Simulation summary

1. ZnGeSi2N4 (I-4, tetragonal), under 6 GPa pressure: MACE-MPA-0 (machine-learned potential) cell volume per atom 11.2 Å³/atom
2. cubic gallium antimonide, +3% strain applied along the [111] axis: TPSS cell volume per atom 30.0 Å³/atom
3. tetragonal bismuth oxybromide (P4/nmm, tetragonal): PBE+D3(BJ) cell volume per atom 20.9 Å³/atom [observed: volume = 20.64 Å³/atom (diffraction)]
4. Ge2BiSbS5 (Cm, monoclinic): r2SCAN cell volume per atom 24.9 Å³/atom
5. ScIn3B3 (R3m, rhombohedral), biaxially strained by +3% in the (0001) plane: PET-OMat-S (machine-learned potential) cell volume per atom 22.2 Å³/atom
6. Pb2ZrTiO6 (I4mm), -2.4% biaxial strain in the (001) plane: PBEsol cell volume per atom 13.4 Å³/atom
7. CoNiGeSi (P21, monoclinic), biaxially strained by -1% in the (001) plane: PET-OMat-S (machine-learned potential) cell volume per atom 11.8 Å³/atom
8. MoP (P-6m2): revPBE cell volume per atom 14.7 Å³/atom [observed: volume = 14.35 Å³/atom (diffraction)]
9. Pb2ZrHfO6 (P4/mmm, tetragonal), under 6 GPa pressure: PET-OMAD-S (machine-learned potential) cell volume per atom 13.6 Å³/atom
10. Ga2NP (P3m1, trigonal): PBEsol cell volume per atom 15.5 Å³/atom
11. NaCl-type tin arsenide: PET-MAD-S 1.6 (machine-learned potential) cell volume per atom 23.9 Å³/atom
12. Cd2Ti2P3Cl3 (C2/m, monoclinic): PBE+D3(BJ) cell volume per atom 20.4 Å³/atom
13. Al2AsSb (R3m, rhombohedral), biaxially strained by +0.5% in the (0001) plane: PET-OMat-S+D3(BJ) (machine-learned potential) cell volume per atom 26.1 Å³/atom
14. Cs2SnI6 (Fm-3m), -1.5% biaxial strain in the (001) plane: PBEsol cell volume per atom 42.3 Å³/atom [observed: unstrained Cs2SnI6 (Fm-3m): volume = 43.67 Å³/atom (293 K, diffraction)]
15. LaBi2O4Cl (P4/mmm, tetragonal): PBEsol cell volume per atom 17.4 Å³/atom
16. NiAs-type SnCu (P63/mmc, hexagonal), under 6 GPa pressure: SevenNet-0 (machine-learned potential) cell volume per atom 18.1 Å³/atom [observed: SnCu (P63/mmc) at ambient pressure: volume = 19.33 Å³/atom (diffraction)]